Within r2SCAN, TaV3Co4Ge4 (space group No. 6) is found to have a density of electronic states g(E) within roughly 0.4 eV on either side of the Fermi level of 0.712 states/eV per atom.

Within vdW-DF3-opt2, HfSe (space group No. 63) is found to have a density of electronic states g(E) within roughly 0.4 eV on either side of the Fermi level of 0.334 states/eV per atom.

Within LDA, Zr4NO (space group No. 109) (-3% [001] uniaxial strain) (remark: doubtful: the average over energy may be far from the value at the Fermi level itself, and can even change the other way) is found to have a density of electronic states g(E) within roughly 0.4 eV on either side of the Fermi level of 0.521 states/eV per atom.

VZn2 (space group No. 12) (in the VAu2 lattice) was studied in r2SCAN (remark: doubtful), where its density of electronic states g(E) within roughly 0.4 eV on either side of the Fermi level equals 0.509 states/eV per atom.

MgVN2 (space group R-3m) (no spin) was studied in r2SCAN, where its density of electronic states g(E) within roughly 0.4 eV on either side of the Fermi level equals 0.496 states/eV per atom and its energy relative to the ferromagnetically initialized configuration equals 93.54 meV per V atom.

Ta2IrAl3 (space group No. 194) (at 16 GPa) was studied in PBEsol, where its density of electronic states g(E) within roughly 0.4 eV on either side of the Fermi level equals 0.488 states/eV per atom.

Within PBEsol+SOC, NpSn3 (space group No. 123) ((100) biaxial strain, ε = +0.5%) is found to have a density of electronic states g(E) within roughly 0.4 eV on either side of the Fermi level of 1.458 states/eV per atom, a highest spin magnetic moment among all atomic sites of 3.223 μ_B and a max. abs. orbital moment on a single atom of 2.913 μ_B. In experiments on unstrained NpSn3 (AuCu3 type, Pm-3m), the ordered moment is 0.3 μB (for Np, Mössbauer resonance).

Hf2TaZrS8 (space group No. 156) was studied in vdW-DF-C09, where its density of electronic states g(E) within roughly 0.4 eV on either side of the Fermi level equals 0.239 states/eV per atom.

W4VB6 (space group Cmmm) was studied in rev-vdW-DF2, where its density of electronic states g(E) within roughly 0.4 eV on either side of the Fermi level equals 0.392 states/eV per atom.

Al5GaPN2Sb3 (space group No. 8) was studied in LDA, where its density of electronic states g(E) within roughly 0.4 eV on either side of the Fermi level equals 0.117 states/eV per atom.

Ba2MnNbO6 (space group No. 225) (ferromagnetic order) was studied in PBEsol, where its density of electronic states g(E) within roughly 0.4 eV on either side of the Fermi level equals 0.226 states/eV per atom, its spin polarization near E_F equals 51.87 % and its highest spin magnetic moment among all atomic sites equals 3.519 μ_B.

Within optB88-vdW, Pd2Sb (space group Cmc21) is found to have a density of electronic states g(E) within roughly 0.4 eV on either side of the Fermi level of 0.315 states/eV per atom.

Within LDA, Na2PdNiO4 (space group No. 10) (two-up, one-down spin sequence) is found to have a density of electronic states g(E) within roughly 0.4 eV on either side of the Fermi level of 0.431 states/eV per atom, a spin polarization near E_F of 10.20 %, a highest spin magnetic moment among all atomic sites of 1.369 μ_B and a ΔE with respect to the FM-start solution of 14.36 meV per Ni atom.

Within v2-sregTM, PdPt3Se8 (space group R-3) (+2.4% biaxial strain in the (0001) plane, other dimensions held) is found to have a density of electronic states g(E) within roughly 0.4 eV on either side of the Fermi level of 0.664 states/eV per atom.

Within rev-vdW-DF2, HfZrSe2Te2 (space group P-3m1) (-1% biaxial strain in the (0001) plane) is found to have a density of electronic states g(E) within roughly 0.4 eV on either side of the Fermi level of 0.286 states/eV per atom, a strain energy of 2.026 meV per atom and an avg. in-plane stress (+ = tension) of -1.080 GPa.

Within PBEsol, TiNi3Ge2 (space group No. 194) is found to have a density of electronic states g(E) within roughly 0.4 eV on either side of the Fermi level of 0.706 states/eV per atom.

Zr2Co2GeSb (space group I-42d) was studied in PBEsol, where its density of electronic states g(E) within roughly 0.4 eV on either side of the Fermi level equals 1.172 states/eV per atom.

Within LDA, Ag4IrNiAl6 (space group No. 99) is found to have a density of electronic states g(E) within roughly 0.4 eV on either side of the Fermi level of 0.328 states/eV per atom.

TiPt3S3Te4Se (space group Cm) (+1.6% biaxial strain in the (100) plane) was studied in LDA, where its density of electronic states g(E) within roughly 0.4 eV on either side of the Fermi level equals 0.329 states/eV per atom.

ordered Zn0.25Hg0.75P2 (space group No. 12) ((100) in-plane biaxial strain of +1.5%, no out-of-plane cell relaxation) was studied in rev-vdW-DF2 (remark: doubtful: a control may not isolate what it is meant to, or may not be quite as described), where its density of electronic states g(E) within roughly 0.4 eV on either side of the Fermi level equals 0.183 states/eV per atom.

MnB2 (space group No. 191) (uniaxial strain ∥ [0001]: +2.4%, transverse dimensions constant) was studied in LDA, where its density of electronic states g(E) within roughly 0.4 eV on either side of the Fermi level equals 0.315 states/eV per atom, its highest spin magnetic moment among all atomic sites equals 2.001 μ_B, its spin-orbit-induced magnetic anisotropy energy (positive for an easy axis) equals -0.030 meV per atom, its magneto-crystalline anisotropy energy (MAE) per volume (positive values favour an easy axis) equals -0.664 MJ/m³, its atomic orbital magnetic moment (most magnetic element) equals 0.006 μ_B and its strain energy equals 4.619 meV per atom. Experiment gives unstrained MnB2 (P6/mmm) an ordered moment of 2.6 μB (powder, for Mn, neutron diffraction).

Within rev-vdW-DF2, ordered NbSe0.75S1.25 (space group No. 8) (Cm-ordered, unlike-pair fraction 58%) is found to have a density of electronic states g(E) within roughly 0.4 eV on either side of the Fermi level of 0.542 states/eV per atom.

Ni8B3C (space group No. 89) was studied in PBEsol, where its density of electronic states g(E) within roughly 0.4 eV on either side of the Fermi level equals 0.627 states/eV per atom.

Within HSE06, Ru3Ir2PdNi6 (space group No. 25) is found to have a density of electronic states g(E) within roughly 0.4 eV on either side of the Fermi level of 0.905 states/eV per atom.